Task: estimate the DFT (LDA) result for Dy2O3 (Ia-3).
Answer: atomic volume 14.3 Å^3/atom
When it is measured, the volume is 15.01 Å³/atom (diffraction).

Task: estimate the DFT-r2SCAN result for Ag63 Al8 Re1 (I4/mmm, #139).
Answer: atomic volume 17.0 Å^3/atom

Q: What does DFT-PBEsol give for Na2 O12 S3 Sn2 (I2_13, #199)?
A: The compression modulus is 32 GPa.

Q: What does r2SCAN+U give for Cr1 O6 Ta1 Ti1 (Cmm2, #35)?
A: The shear modulus is 118 GPa and the elastic modulus (E) is 303 GPa.

Q: What does DFT-r2SCAN give for Hf1 K1 N1 O1 (P4/nmm, #129)?
A: The enthalpy of formation is -2.21 eV per atom.

Task: estimate the DFT-HSE06 result for Al5 Ba2 Li1 Mg2 N8 (P-1, #2).
Answer: net magnetic moment μ 0.00 μB/atom

Task: estimate the DFT-PBEsol result for Cu1 K1 Se3 Zr1 (Cmcm, #63).
Answer: compression modulus 36 GPa

Task: estimate the DFT-r2SCAN result for BaLaAlOsSiO3 (P4/nmm).
Answer: net magnetic moment μ 0.00 μB/atom

Q: What does DFT-r2SCAN give for Mn4Co4Rh4SnSb3 (Cmmm)?
A: The net magnetic moment μ is 1.44 μB/atom.

Q: What does HSEsol give for Ga1 Mg8 Se3 Te6 (P1, #1)?
A: The atomic volume is 30.3 Å^3/atom.

Task: estimate the DFT-HSE06 result for Cs2 Hf1 Sb2 (Ibam, #72).
Answer: computed direct gap Eg^dir 0.90 eV and computed electronic band gap Eg with SOC included 0.78 eV

Task: estimate the DFT-HSE06 result for N2 Sr1 Zn2 (Pnma, #62).
Answer: atomic volume 13.2 Å^3/atom

Q: What does DFT-HSE06 give for Li2SO4 (Fd-3m)?
A: The computed energy band gap is 7.62 eV.

Task: estimate the a learned potential, on slabs that it relaxed and DFT didn't result for KAgIn2S4 (I-42m) (face: (0 0 1)).
Answer: area-weighted surface energy of the Wulff shape (MLIP-relaxed slabs, no DFT relaxation) 0.29 J m-2, area fraction of the dominant facet family in the Wulff shape (MLIP-relaxed slabs, no DFT relaxation) 63 %, equilibrium crystal shape (ECS) flatness (slabs relaxed by ML potential, not DFT) 1.14, equilibrium crystal shape (ECS) elongation from MLFF-relaxed slabs without DFT relaxation 1, sphericity Ψ of the Wulff construction from slabs optimized with a machine-learned interatomic potential and not with DFT 0.82 and relative area of the {001} form in the equilibrium morphology (slabs optimised with a machine-learning force field, not by DFT) 35 %

Task: estimate the DFT-r2SCAN result for Hf2 Ru4 Si1 Sn1 (P4/mmm, #123).
Answer: volumetric mass density 12.18 g/cm^3, signed distance to the hull of all other phases (positive above) 24 meV per atom and cohesive energy Ec 6.47 eV per atom

Task: estimate the DFT-r2SCAN result for lithium iron nitride (Ibam, #72).
Answer: net magnetic moment μ 0.00 μB/atom

Q: What does rev-vdW-DF2 give for Bi2 S1 Te2 (P-3m1, #164)?
A: The volumetric mass density is 7.26 g/cm^3.
Experiment gives Bi2 S1 Te2 (tetradymite, R-3m) a density of 7.5 g/cm³ (natural mineral).

Q: What does DFT-PBEsol give for Pt4 Y1 Zn1 (F-43m, #216)?
A: The compression modulus is 185 GPa.

Task: estimate the DFT-r2SCAN result for Ag1 H3 Zr2 (P4/nmm, #129).
Answer: compression modulus 130 GPa

Task: estimate the DFT-r2SCAN result for a Ni2 Pt10 Ti1 Zn3(100) slab (P4/mmm, #123).
Answer: surface energy 2.05 J m-2

Task: estimate the DFT-r2SCAN result for the (001) surface of PtCuBe2 (P4/mmm).
Answer: electron work function 4.28 eV

Q: What does DFT-r2SCAN give for the (111) surface of AcNi2As2 (P4/nmm) (no spin)?
A: The electron work function is 3.71 eV.

Task: estimate the DFT-r2SCAN result for Cd1 Hf2 Ni1 O7 (Cmcm, #63).
Answer: enthalpy of formation -2.54 eV per atom

Q: What does DFT-r2SCAN give for a Co1 Fe1 Ge2(210) slab (P2_1, #4)?
A: The surface energy is 1.29 J m-2.

Task: estimate the r2SCAN+rVV10 result for the (0001) surface of CsPtGa2 (P-3m1).
Answer: surface energy 0.17 J m-2

Task: estimate the r2SCAN+rVV10 result for the (001) surface of KThPa2O3N3 (C2/m) (remark: may be polar).
Answer: surface energy 0.85 J m-2

Task: estimate the DFT-r2SCAN result for Al2 Mg1 O8 V3 (R-3m, #166).
Answer: atomic volume 9.9 Å^3/atom

Q: What does DFT-r2SCAN give for Ac2 O32 Sr29 (C2/m, #12)?
A: The compression modulus is 90 GPa.

Q: What does DFT-r2SCAN give for Na2Ge2O3 (I213)?
A: The volumetric mass density is 3.91 g/cm^3, the signed distance to the hull of all other phases (positive above) is 119 meV per atom and the cohesive energy Ec is 4.18 eV per atom.

Task: estimate the DFT-r2SCAN result for B2 O3 Ti5 (Cmmm, #65).
Answer: compression modulus 221 GPa

Task: estimate the DD-r2SCANH with spin-orbit coupling result for Na2 S4 Sn1 Zr1 (P2/c, #13).
Answer: computed energy band gap 1.69 eV

Q: What does r2SCAN+rVV10 give for Al1 H1 I2 (P2_1, #4)?
A: The enthalpy of formation is -0.49 eV per atom.